Computed values

Formula  Space group  System  Functional  Remark  Result  experiment
MgCd3O4(010) surface  Amm2, #38  8.7 Å thick film  DFT-PBE  -  valence band maximum below the vacuum level 5.35 eV  -
Ge3Si3N8  R3, #146  neutral nitrogen vacancy defect (next to 2 Ge and 1 Si), 28-atom supercell  DFT-PBE  -  theoretical max. energy gap near EF 0.951 eV; theoretical E_LUMO − E_HOMO 0.000 eV  -
Si3N4  -  (0001) thin film, ≈7 Å thick, N → As substitution at the outermost N sites  PW91  -  theoretical Eg 1.15 eV  -
Hf3C2N  Immm  neutral H interstitial, 30-atom cell  DFT-PBEsol  -  max. displacement of host atoms 0.092 angstrom  -
MgCd2O3  P3m1, #156  -  DFT-PBE  -  lattice parameter a 3.481 angstrom; c 8.732 angstrom; crystal density 5.385 g/cm³; average nearest-neighbour interatomic distance 2.102 angstrom; separation of the closest pair of atoms 1.967 angstrom  -
InAlN2(11-20) surface  R-3m, #166  6.2 Å thick film  DFT-PBEsol  -  surface formation energy 1.85 J m⁻²  -
Sc2InGaN4  Pmm2, #25  -  DFT-PBE  -  lattice parameter a 3.207 angstrom; lattice constant b 4.555 angstrom; c 6.320 angstrom  -
ZnSe  -  (110) thin film, ca. 12 Å thick  DFT-PBEsol  -  lattice parameter a 3.987 angstrom; lattice constant b 5.638 angstrom; average nearest-neighbour interatomic distance 2.406 angstrom; thickness t measured between outermost atomic centres 10.33 angstrom  -
CdHgS2  P-4m2, #115  -  Stillinger-Weber (force field)  -  B0 65 GPa  -
Fe3NiSbAs7  Pm, #6  -  AM05  doubtful: it includes the strain energy of another functional's geometry  ΔHf -0.27 eV/atom  -
In4Te3S  -  sheet  DFT-r2SCAN  -  ΔHf -0.50 eV/atom  -
alumotantite (AlTaO4)  -  (010)-oriented surface, 16.9 Å thick film  SevenNet-0+D3(BJ) (machine-learned potential)  -  surface formation energy 1.54 J m⁻²  -
CdP2  Pna21, #33  neutral phosphorus vacancy defect (site 1 of 2), 24-atom supercell  HSE06+D3(BJ)  -  theoretical max. energy gap near EF 0.661 eV; theoretical E_LUMO − E_HOMO 0.550 eV; total spin magnetic moment of the cell 1 μB; largest local magnetic moment (spin contribution) 0.219 μB  undoped CdP2 (phase not stated): band gap 2.02 eV
delta-TiN(001) surface  -  14.9 Å thick film  rev-vdW-DF2  -  density of electronic states g(E) within roughly 0.2 eV on either side of the Fermi level 0.478 states/eV per atom  -
Sc4InN5  C2/m  (100) surface, 18.4 Å film  PET-MAD-S 1.6 (machine-learned potential)  -  surface formation energy 3.49 J m⁻²  -
Ti3Co2NiSi3  Amm2  (110) surface, 5.2 Å film  DFT-PBE  -  E_vac − EF 4.14 eV  -
ScLiSn  F-43m, #216  cadmium on the lithium site, substituted fraction x = 1/8  revPBE  -  density of electronic states g(E) within roughly 0.4 eV on either side of the Fermi level 0.273 states/eV per atom  -
FePdSi4  R-3m, #166  neutral palladium antisite on the iron site, 24-atom supercell  DFT-r2SCAN  -  density of electronic states g(E) within roughly 0.4 eV on either side of the Fermi level 0.279 states/eV per atom  -
Li4NF(001) surface  I41/a, #88  4.9 Å thick film  DFT-PBEsol  -  CBM depth below vacuum 1.71 eV  -
α-GeSe  -  nanosheet, 3-layer  HSE06@PBE  -  CBM depth below vacuum 3.43 eV  GeSe (Pnma): electron affinity 4.27 eV (ionisation energy less the band gap)
MoSeTe  P63mc, #186  +1% biaxial strain in the (0001) plane  PBE+D3(BJ)  -  lattice parameter a 3.420 angstrom; c 13.10 angstrom  -
RhCo(11-20) surface  P-6m2, #187  7.8 Å thick film  DFT-PBE  -  E_vac − EF 4.06 eV  -
TiAlO3  R-3  Sn substituting for Ti, 1 in 8  DFT-PBE  -  density of electronic states g(E) within roughly 0.4 eV on either side of the Fermi level 0.210 states/eV per atom; spin polarization around the Fermi energy 74.33 %; total spin magnetic moment of the cell 8 μB; largest local magnetic moment (spin contribution) 0.782 μB  -
CaMnFeP2(100) surface  I-4m2, #119  7.6 Å thick film  DFT-PBEsol  doubtful  E_vac − EF 4.14 eV  -